DFT results

Au2Sb (P63/mmc), (0001) surface, 12.8 Å film by r²SCAN+SOC => E_surf 1.22 J m⁻²
tellurium trioxide, two-dimensional crystal by PBEsol+D3(BJ) => ionization potential 9.20 eV
hexagonal Co5 Fe1 (#189), (101̄0) surface plane, 7.4 Å thin film by HSE06 => calculated band gap 0.00 eV
Fr2TlRhF6 (Fm-3m), (110) surface, 6.5 Å film by r2SCAN => ionization potential 4.98 eV
tetragonal Al1 Cu1 Ir1 Ru1 (#99), (110) surface plane, 4.0 Å thin film by PBEsol => E_surf 2.33 J m⁻²
tetragonal Cu2 Fe1 Rh1 (#119) by HSEsol => calculated band gap 0.00 eV
cubic Al1 Hf1 Li1 Pt1 (#216) by PBEsol => cell length a 6.263 Å
fluorite-type PtSn2 (Fm-3m), (110) surface, 6.8 Å film by r2SCAN => mean nearest-neighbour (NN) spacing 2.736 Å, film thickness measured between the outermost atomic centers 4.732 Å, shortest interatomic distance 2.658 Å
Ca2CrSbO6 (P21/c) by HSE06 => net magnetization 0.30 Bohr magnetons per atom; vs expt.: saturation moment per atom 0.236 μB (powder, 5 K, magnetometry)
tetragonal copper bismuthate (#130), chlorine-on-oxygen substitution (Cl_O), site fraction 1/16 by HISS (remark: not the ground state) => calculated ε(lowest unoccupied) − ε(highest occupied) 1.197 eV, total magnetic moment per cell 3 μ_B, maximum spin magnetic moment on a single atom 0.764 μ_B
rhombohedral Ru4 Ti3 W1 (#166), neutral ruthenium vacancy (V_Ru) (next to 7 Ti and 1 W), pure-element reservoirs, 32-atom supercell by PBEsol => defect formation energy 1.74 eV
Sc7AlN8 (Pmmm) by DD-PBE0 => calculated maximum gap around the Fermi energy 0.766 eV, calculated ε(lowest unoccupied) − ε(highest occupied) 0.766 eV
tetragonal Ni4 Pt5 (#139) by PBEsol => cell volume per atom 13.2 A^3/atom
monoclinic K2 Sc1 Te4 Y1 (#10), bromine-on-tellurium substitution (Br_Te) (next to 3 K, 1 Sc and 2 Y), site fraction 1/16 by PBEsol => ΔE_sub -0.46 eV
Al2BP3 (Imm2), (100) surface, 3.6 Å film by LDA (remark: doubtful: it includes the strain energy of another functional's geometry) => E_surf 0.87 J m⁻²
MnFe3Te4 (P-43m) by AM05 (remark: not the ground state) => near-Fermi-level density of states (DOS, window half-width ≈ 0.4 eV) 1.183 states/eV per atom, spin polarization near the Fermi level -36.21 %, maximum spin magnetic moment on a single atom 1.960 μ_B
trigonal Au1 Bi2 Ni1 (#164) by SevenNet-l3i5 (machine-learned potential) => lowest q = 0 optical phonon frequency ν_opt (minus sign if imaginary) 53.11 cm-1
I6 Li2 Te1, two-dimensional crystal by WC => electron affinity (EA) 4.23 eV
monoclinic Ba1 Co1 O8 Te2 (#12), (100) surface plane, 8.5 Å thin film by HSE06 => calculated band gap 2.47 eV
Hg3ZrSe2Br6 (P21/c), (001) surface, 6.8 Å film by r2SCAN => ionization potential 5.65 eV
orthorhombic Ag2 Fe1 La5 (#55), (010) surface plane, 12.2 Å thin film by LDA => near-Fermi-level density of states (DOS, window half-width ≈ 0.2 eV) 0.990 states/eV per atom
MnSn4Te2Se3 (Cm) by r2SCAN (remark: doubtful: the gap is so narrow that the bands may be inverted) => hole effective mass (harmonic mean over directions) 0.213 mₑ
rhombohedral Cu3 Si2 (#166), neutral silicon vacancy (V_Si), 35-atom supercell, Si-rich conditions by r²SCAN+D4 => defect formation energy 0.09 eV
cubic In5 Sr1 (#216), neutral strontium-on-indium antisite defect (Sr_In) (6-fold site), 24-atom supercell, In-rich conditions by HSE06 (remark: doubtful: it includes the strain energy of another functional's geometry) => defect formation energy 1.04 eV
trigonal Br6 In1 Sn1 V1 (#149), sulfur-on-bromine substitution (S_Br), site fraction 1/18 by HSE06 => calculated ε(lowest unoccupied) − ε(highest occupied) 1.081 eV, total magnetic moment per cell 5 μ_B, maximum spin magnetic moment on a single atom 1.917 μ_B
monoclinic Co1 Ni3 Pd1 (#8), (010) surface plane, 5.1 Å thin film by HSE06 (remark: doubtful: the cells may be in different spin or electronic states, so their differences needn't come from the stated change) => net magnetization 1.02 Bohr magnetons per atom
akimotoite (magnesium metasilicate) by HSE06 => calculated maximum gap around the Fermi energy 8.138 eV, calculated ε(lowest unoccupied) − ε(highest occupied) 8.138 eV; vs expt.: MgSiO3 (enstatite, Pbca): band gap 8.8 eV (300 K, normal-incidence specular reflectance)
ordered Mg₀.₂₅Zn₀.₇₅O, (100) thin film, thickness t ≈ 11 Å by PBEsol => ionization potential 4.87 eV
monoclinic Al1 Cs1 Te2 (#15) by PET-MAD-S 1.6 (machine-learned potential) => B_0 12 GPa
SrMg4Ga2 (Cmmm), neutral B interstitial, 42-atom cell by HSE06 => near-Fermi-level density of states (DOS, window half-width ≈ 0.4 eV) 0.331 states/eV per atom
orthorhombic Al5 Co6 Nb1 (#65), (010) surface plane, 12.2 Å thin film by vdW-DF2 => workfunction 4.73 eV
cubic tantalum dihydride (#225), (111) surface plane, 5.2 Å thin film by LDA => workfunction 4.65 eV